Calculated properties

Within optPBE-vdW, Ni8Al [I4/mmm] is found to have a total magnetic moment per atom of 0.30 μB/atom.
A Pd substitutional on Rh (site 4 of 4) in Ru2Rh [#156] (8.33% Pd) was studied in DFT-LDA, where its DOS within ~0.4 eV of E_F equals 0.981 states/eV per atom.
Within HISS, a Pt substitutional on Cu (site 2 of 2) in SrCu [#194] (1 in 16) is found to have a DOS within ~0.4 eV of E_F of 0.458 states/eV per atom.
A Ga substitutional on Al in TaIr3Al2 [#123] (1 in 8) was studied in r²SCAN, where its unit-cell edge length a equals 2.917 Å, its c-axis length equals 10.03 Å, its doped-site bond distance d_avg, averaged over the 8 nearest neighbours equals 2.587 Å and its ΔV/V (per-atom volumes) equals 0.224 %.
Within r2SCAN+D3(BJ)-ATM, the (100) surface of RbK2PtO4 [I-4m2] (12.7 Å film) is found to have a work function φ of 4.54 eV.
Within GGA-PBEsol, USbBi [#129] is found to have a unit-cell edge length a of 4.354 Å and a c-axis length of 8.630 Å.
Y2AlN3 [#12] was studied in DD-r2SCANH, where its calculated VBM–CBM gap equals 1.82 eV.
the TiNi2Si3(101) surface [#139] (3.7 Å film) was studied in r²SCAN, where its work function φ equals 4.62 eV.
Within PET-MAD-S 1.6 (machine-learned potential), Sn2Ge3Se4Te [#8] (remark: without LO-TO splitting) is found to have an ω_max(Γ) of 191 cm-1.
Within r²SCAN, Sr substituting for Ba (6-fold site) in Ba3Cr2O8 [R-3m] (1 in 6) is found to have an electron spin polarization in an energy window around E_F of 99.76 %, a cell spin magnetic moment of 4 Bohr magnetons and a largest local spin magnetic moment μ_spin of 0.807 Bohr magnetons.
RbKH2I4 [#97] was studied in vdW-DF-cx, where its speed of sound (shear waves, polycrystal) equals 1.193 km s⁻¹ and its θ_D from elastic constants equals 120.9 K.
Within r²SCAN, a Mn substitutional on Fe in FeSbSe [#14] (1 in 12) (remark: doubtful) is found to have a calculated energy gap between occupied and unoccupied states of 0.190 eV.
Sc3RuAl3Sn2 [#189] was studied in r²SCAN, where its DOS within ~0.4 eV of E_F equals 0.286 states/eV per atom.
A neutral vanadium vacancy in VCr4Al [#216] (24-atom cell, from the pure elements) was studied in PET-OMat-S (machine-learned potential), where its E_form equals 4.78 eV.
Within HISS, an In substitutional on Bi in Zr2BiAs [#194] (1 in 8) is found to have a DOS within ~0.4 eV of E_F of 0.352 states/eV per atom.
A neutral Al-on-As antisite (site 1 of 6) in In2Al5As6Sb [Cm] (42-atom cell, from the pure elements) was studied in GGA-PBEsol (remark: doubtful), where its E_form equals 3.33 eV.
Tl substituting for In (site 1 of 4) in In4Ga4Se7Te [P1] (1 in 8) was studied in PBEsol+D3(BJ) (remark: doubtful: it includes the strain energy of another functional's geometry), where its ΔE_sub equals 0.63 eV.
Within r²SCAN, copper(II) molybdate-III (remark: not the ground state) is found to have a unit-cell edge length a of 4.746 Å, a b of 4.858 Å and a c-axis length of 5.874 Å. Experiment gives it a = 4.737, b = 4.872, c = 5.864 Å (crystal structure determination, on the paper's own axes).
A neutral Pb-on-Fe antisite in Ba3Fe2PbO9 [P-3m1] (30-atom cell) was studied in PBEsol+DMFT, where its largest paramagnetic-state d-shell local moment at long times equals 3.977 Bohr magnetons and its largest instantaneous d-shell moment m_inst equals 4.107 Bohr magnetons.
An Au substitutional on Pt (10-fold site) in orthorhombic Pt3Si (8.33% Au) was studied in BLYP, where its DOS within ~0.4 eV of E_F equals 0.330 states/eV per atom.
Within BEEF-vdW, the (10-11) surface of Fe4Ni [R-3m] (6.3 Å film) (remark: doubtful: it includes the strain energy of another functional's geometry) is found to have a surface formation energy of 2.26 J m⁻².
Within GW (G0W0 from r2SCAN), NaAg11Sb4O16 [#3] is found to have a calculated VBM–CBM gap of 1.12 eV.
MgScNi [#123] was studied in r²SCAN, where its unit-cell edge length a equals 3.191 Å and its c-axis length equals 10.39 Å.
A neutral Cd vacancy (site 3 of 4) in Cd4ZnSe2Te3 [Imm2] (30-atom cell, from the pure elements) was studied in HSE (remark: doubtful: it includes the strain energy of another functional's geometry), where its E_form equals 3.45 eV.
TaPt [#123] was studied in GGA-PBEsol, where its bulk modulus B_0 equals 272 GPa.
Co4Al3SiGe4 [#121] was studied in PET-OMat-S (machine-learned potential), where its average volume per atom equals 14.8 A^3/atom.
Co substituting for Ni (site 3 of 3) in Pt2PdNi3 [C2] (1 in 18) was studied in r²SCAN, where its DOS within ~0.4 eV of E_F equals 0.941 states/eV per atom, its electron spin polarization in an energy window around E_F equals -58.83 %, its cell spin magnetic moment equals 22.6 Bohr magnetons and its largest local spin magnetic moment μ_spin equals 2.127 Bohr magnetons.
Within r²SCAN, Rh2Pt7 [#162] is found to have an average volume per atom of 14.9 A^3/atom.
La2Ni2O5 [C2/c] was studied in HSE, where its calculated maximum bandgap in the neighbourhood of the Fermi energy equals 2.296 eV, its calculated energy gap between occupied and unoccupied states equals 2.296 eV and its largest local spin magnetic moment μ_spin equals 1.702 Bohr magnetons.
The (001) surface of MgRh4Ge6 [I-42m] (9.0 Å film) was studied in GGA-PBEsol, where its calculated VBM–CBM gap equals 0.00 eV.
Within PBEsol+DMFT, Sc2MnNi3 [P63/mmc] is found to have a largest paramagnetic-state d-shell local moment at long times of 2.708 Bohr magnetons and a largest instantaneous d-shell moment m_inst of 3.074 Bohr magnetons.
the dizirconium carbide(11-20) surface [#166] (6.6 Å film) was studied in GGA-PBEsol, where its surface formation energy equals 2.65 J m⁻².